Simulation summary

At the r2SCANh level, triclinic ScInSiGeO7 (P1) shows a calculated minimum direct energy gap of 4.933 eV.
At the GFN1-xTB (tight binding) level, 2H-WSe2 shows a calculated minimum direct energy gap of 1.970 eV. In experiments on it, the smallest direct gap is 1.69 eV (0 K, reflectance of the A exciton).
At the B3LYP level, Cd4SSeTe2 (P3m1) shows a calculated minimum direct energy gap of 1.155 eV.
At the PBE0+D3(BJ) level, MgZnO2 (Pmn21) shows a calculated minimum direct energy gap of 4.047 eV. Experiment gives MgZnO2 (alloy, P63mc) a band gap of 4.5 eV (film).
At the GGA-PBE level, rhombohedral La2YAlO6 (R-3) shows a calculated minimum direct energy gap of 4.253 eV.
At the r²SCAN level, MgIn2HfO6 (P-3m1) (+0.75% uniaxial strain along [11-20]) shows a calculated minimum direct energy gap of 1.938 eV.
At the HSE06@PBE level, cubic double perovskite Ba2BiTaO6 shows a calculated minimum direct energy gap of 3.873 eV. Experiment gives Ba2BiTaO6 (R-3) a band gap of 3.2 eV (film, 40 nm, optical absorption).
According to PBE0, tetragonal KBiHf2O6 (P4/mmm) has a calculated minimum direct energy gap of 4.906 eV.
According to HSE, Y4Sb2Se3 (P-43m) has a calculated minimum direct energy gap of 0.537 eV.
At the HSE06@PBE level, monoclinic InGa3O6 (Cm) (+2.4% uniaxial strain along [001], other dimensions held) shows a calculated minimum direct energy gap of 3.159 eV. As measured, In0.5Ga1.5O3 (alloy, monoclinic beta-Ga2O3 type (dominant), C2/m) has a band gap of 4.55 eV (film).
At the PBE0@PBE level, rhombohedral AuLi5Cl6 (R3) (+1.2% uniaxial strain along [0001]) shows a calculated minimum direct energy gap of 4.793 eV.
According to PBE0@PBE, α-LiGaO2 (-0.5% uniaxial strain along [0001]) has a calculated minimum direct energy gap of 6.626 eV. In the lab, unstrained LiGaO2 (Pna21) shows a band gap of 5.6 eV (powder, optical band gap).
According to GGA-PBE, cubic Cs2NaBiBr6 (Fm-3m) has a calculated minimum direct energy gap of 3.280 eV.
At the GGA-PBEsol level, GaAlAsSb (P3m1) shows a calculated minimum direct energy gap of 0.285 eV.
At the HSE03 level, trigonal LaLuO3 (P3m1) shows a calculated minimum direct energy gap of 5.071 eV. Measurements on LaLuO3 (perovskite, Pnma) find an optical gap of 5.6 eV.
According to HSE, ceria (CeO2) has a calculated minimum direct energy gap of 3.856 eV. When CeO2 (Fm-3m) is measured, the smallest direct gap is 3.27 eV (cubic fluorite, powder, UV-vis absorption).